{"compound": "InTi3Zn2", "space_group": "P4/mmm", "method": "HSEsol", "theoretical VBM–CBM gap [eV]": 0.00}
{"compound": "ordered PbSe0.5Te0.5", "space_group": "Pmm2", "system": "+2.4% axial strain along [010] at fixed cross-section", "method": "LDA", "remark": "doubtful: the gap is so narrow that the bands may be crossed or inverted", "theoretical VBM–CBM gap [eV]": 0.05, "observed": "unstrained PbSe0.5Te0.5 (alloy, Fm-3m): band gap 0.3 eV (300 K, optical gap)"}
{"compound": "O4RuTa", "space_group": "I4_1md", "method": "AM05", "remark": "doubtful: it includes the strain energy of another functional's geometry", "formation energy from the elements [eV atom⁻¹]": -1.93}
{"compound": "Hf2S6Zr", "space_group": "Cm", "system": "+2% axial strain along [100] at fixed cross-section", "method": "GGA-PBEsol", "lowest optical phonon frequency at Γ (imaginary shown as negative) [cm-1]": 59.14}
{"compound": "PdPt", "space_group": "P-6m2", "method": "GGA-PBEsol", "cell length a [Å]": 2.720, "length of lattice vector c [Å]": 4.632, "volumetric mass density [g/cm3]": 16.87, "average nearest-neighbour interatomic distance [Å]": 2.720}
{"compound": "O5VW", "space_group": "Amm2", "system": "in the RuWO5 lattice", "method": "optB88-vdW", "magnetic moment per atom [μ_B/atom]": 0.13}
{"compound": "Ag3NaSe4Zr", "space_group": "P-43m", "system": "(111)-plane biaxial strain: +1%", "method": "r²SCAN", "average volume per atom [Å^3/atom]": 28.2}
{"compound": "CSi3", "space_group": "P6_3mc", "method": "GGA-PBEsol", "phonon resistivity ρph perpendicular to c at T = 300 K [micro-ohm cm]": 30.48, "c-axis resistivity due to electron-phonon scattering at 300 K [micro-ohm cm]": 64.53, "e-ph coupling constant": 0.377, "mean free path le of conduction electrons at 300 K [nm]": 7.762}